Calculated properties

[r2SCAN meta-GGA] orthorhombic Ga2 Hf1 O5 (Cmcm): enthalpy of formation = -2.71 eV atom⁻¹
[BKS (force field)] beta-cristobalite SiO2 (I-42d), biaxially strained by +1.2% in the (100) plane: volume = 17.1 A^3/atom; vs experiment: unstrained SiO2 (P3221): volume = 12.54 Å³/atom (diffraction)
[DFT-LDA] trigonal Ru1 V2 (P-3m1): electronic DOS in a window of about ±0.2 eV centered on the Fermi energy = 0.763 states/eV per atom, avg. Fermi velocity v_F = 4.282 10⁵ m/s
[DFT-LDA] tetragonal Cs1 H1 I2 (I4/mcm): lowest zone-center optical phonon frequency (negative if imaginary) = 16.12 1/cm
[GGA-PBEsol] monoclinic Cu2 Ga2 S5 Zn1 (Cm): electron effective mass = 0.13 m0
[rMS-RPBEl] trigonal Hf1 Se10 W4 (P-3m1): electronic DOS in a window of about ±0.4 eV centered on the Fermi energy = 0.432 states/eV per atom
[rVV10] triclinic C6H4F8N2O6 (P-1), +1.6% equibiaxial strain in (100), other strain components zero (remark: doubtful): direction-averaged hole mass m_h (harmonic mean) = 7.641 m0
[MS-PBEl] hexagonal Bi1 Cu2 (P63/mmc): enthalpy of formation = 0.35 eV atom⁻¹
[r2SCAN meta-GGA] tetragonal Co1 Cs2 H4 (I4/mmm) (remark: doubtful: it includes the strain energy of another functional's geometry): enthalpy of formation = -0.13 eV atom⁻¹
[PBEsol+DMFT] tetragonal Hg1 Pd2 Sc3 (P4/mmm): calculated band gap = 0.00 eV
[HSE06 hybrid DFT] Ir2AuCu21 (P2/m): calculated band gap = 0.00 eV
[GGA-PBEsol] Cd2Pb3S3Se2 (R-3m): enthalpy of formation = -0.52 eV atom⁻¹
[r²SCAN-L] orthorhombic Co3 Ga1 Ru2 (Cmmm): magnetic moment = 0.60 Bohr magnetons per atom
[r²SCAN+rVV10] trigonal ordered MoZrS2.5Te1.5 (P3m1): electronic DOS in a window of about ±0.4 eV centered on the Fermi energy = 0.386 states/eV per atom, Hill shear modulus = 16.00 GPa, Young's modulus E in the Hill approximation = 42.47 GPa, elastic stiffness c11 = 99.21 GPa, elastic stiffness c12 = 62.54 GPa, elastic stiffness c13 = 12.49 GPa
[r2SCAN meta-GGA] rhombohedral C2 Cd1 Ni1 O6 (R-3): direction-averaged hole mass m_h (harmonic mean) = 1.810 m0, largest atomic spin magnetic moment = 1.714 μB
[SevenNet-0 (machine-learned potential)] trigonal As1 Bi1 Ca1 O6 (P312): volume = 13.7 A^3/atom